[DFT-r2SCAN] K3Na2Br5 (No. 139), on the lattice of K3In2Br5: electron effective mass = 0.40 m_e
[DFT-PBEsol] TlCaSbCl6 (No. 149): electron effective mass = 1.20 m_e
[PBEsol+D3(BJ)] Mg2C (Fm-3m), -0.75% biaxial strain in the (001) plane: hole effective mass (harmonic mean over directions) = 0.686 m_e, strain energy E_s = 1.486 meV atom⁻¹, average of the two in-plane principal stresses (tension taken as positive) = -2.356 GPa
[DFT-r2SCAN] Ga2AlAs2Sb (No. 156): incompressibility = 64 GPa
[MS-PBEl] Rb2AuBr7 (No. 139): electron effective mass = 0.48 m_e
[DFT-HSE06] CdZrN2 (No. 141), +1% uniaxial strain along [001]: calculated energy band gap = 1.48 eV
[DFT-r2SCAN] Nb2Co3Al (No. 123), +1.5% biaxial strain in the (110) plane: average volume per atom = 13.1 A^3/atom
[DFT-PBEsol] Ir4MgZnTi2 (No. 139): heat of formation = -0.67 eV per atom
[DFT-r2SCAN] Sc2O3 (No. 12): ρ = 3.775 g/cm3, avg. NN distance r_NN = 2.039 Å, a-axis length = 11.86 Å, lattice parameter b = 3.161 Å, c = 6.778 Å, interaxial angle β in the conventional cell = 107.2 deg; vs measured: Sc2O3 (cubic, Ia-3): density = 3.86 g/cm³ (293 K)
[DFT-PBEsol] Al3In3P2N3Sb (Pmm2), -0.5% biaxial strain in the (100) plane: DOS near E_F (about ±0.4 eV) = 0.256 states/eV per atom, strain energy E_s = 0.506 meV atom⁻¹, average of the two in-plane principal stresses (tension taken as positive) = -0.622 GPa
[DFT-PBEsol] CsGaSe2 (No. 15): hole effective mass (harmonic mean over directions) = 1.237 m_e, Voigt–Reuss–Hill shear modulus = 6.98 GPa, Young's modulus (Voigt–Reuss–Hill average) = 17.89 GPa, Voigt-Reuss-Hill Poisson ratio ν_VRH = 0.282, longitudinal sound velocity v_l (polycrystalline) = 2.262 km s⁻¹
[DFT-HSE06] Sn3Sb2Se6 (No. 162): DOS near E_F (about ±0.4 eV) = 0.096 states/eV per atom
[DFT-PBEsol] SrCdSSe (No. 160): lowest optical-branch frequency at the BZ center (negative for an imaginary mode) = 77.32 cm-1, one-third of the trace of the high-frequency dielectric tensor = 7.016, directionally averaged long-wavelength refractive index = 2.649
[PET-OMAD-S (machine-learned potential)] CsCuO (No. 139): elastic constant C44 = 4.57 GPa, Voigt-Reuss-Hill Poisson ratio ν_VRH = 0.348, longitudinal sound velocity v_l (polycrystalline) = 2.817 km s⁻¹, isotropic aggregate V_S = 1.360 km s⁻¹, θ_D from elastic constants = 158.5 K
[DFT-HSE06] TiVO4 (No. 26), on the lattice of NbVO4 (remark: doubtful): calculated energy band gap = 2.57 eV
[PET-OMat-S (machine-learned potential)] MgCd3Te4 (No. 121): average volume per atom = 35.9 A^3/atom
[SevenNet-l3i5 (machine-learned potential)] NbIrCo (No. 194): lowest optical-branch frequency at the BZ center (negative for an imaginary mode) = -36.82 cm-1
[TASK] Kr (No. 225) (remark: doubtful): hole effective mass (harmonic mean over directions) = 3.633 m_e
[SCAN+rVV10] β-SnS, +1% biaxial strain in the (001) plane: average volume per atom = 24.2 A^3/atom; vs measured: unstrained SnS (Pnma): volume = 24.54 Å³/atom (diffraction)
[HSE06+D3(BJ)] In2GaTe2S (No. 99), at 4 GPa: DOS near E_F (about ±0.2 eV) = 0.288 states/eV per atom
[HISS] TaNb2Cr2N5 (Imm2), at 5 GPa: calculated energy band gap = 0.00 eV
[revTPSS] Ti2Co3Al3 (P4mm) (remark: doubtful: it includes the strain energy of another functional's geometry): heat of formation = -0.39 eV per atom
[rev-vdW-DF2] Nb2MoS2Se4 (No. 156), +1.2% uniaxial strain along [11-20]: average volume per atom = 21.3 A^3/atom
[DFT-PBEsol] Rb5AgO2Te (No. 123), on the lattice of Cs5AgO2Te: elastic constant C33 = 26.90 GPa, elastic constant C44 = 5.92 GPa, Voigt-Reuss-Hill Poisson ratio ν_VRH = 0.236, longitudinal sound velocity v_l (polycrystalline) = 2.466 km s⁻¹, isotropic aggregate V_S = 1.450 km s⁻¹, θ_D from elastic constants = 142.6 K
[AM05] VHg (No. 11): heat of formation = 0.26 eV per atom
[PET-OMAD-S (machine-learned potential)] MoPd3Te2Se6 (No. 1): Voigt–Reuss–Hill shear modulus = 24.24 GPa, Young's modulus (Voigt–Reuss–Hill average) = 64.05 GPa, Voigt-Reuss-Hill Poisson ratio ν_VRH = 0.321, longitudinal sound velocity v_l (polycrystalline) = 3.469 km s⁻¹, isotropic aggregate V_S = 1.780 km s⁻¹, θ_D from elastic constants = 216.2 K
[MACE-MPA-0 (machine-learned potential)] Sc4RhCo3 (No. 123): average volume per atom = 15.7 A^3/atom
[PET-OMat-S (machine-learned potential)] BaMgCdGa2 (No. 22): average volume per atom = 26.0 A^3/atom
[DFT-PBEsol] LiLa2AuO2Te2 (No. 115) (remark: doubtful): electron effective mass = 4.43 m_e
[MACE-MPA-0 (machine-learned potential)] Hf2ZrTiO8 (C2/m), +1.5% biaxial strain in the (001) plane: average volume per atom = 12.5 A^3/atom
[DFT (LDA)] Mg2NiAg (No. 225): average volume per atom = 15.0 A^3/atom
[DFT-HSE06] ramsdellite TiO2 (No. 62), +2.4% uniaxial strain along [001], other dimensions held: avg. NN distance r_NN = 1.891 Å, shortest Ti–neighbor distance in the first coordination shell = 1.889 Å, distance from titanium to the furthest atom in its first coordination sphere = 2.074 Å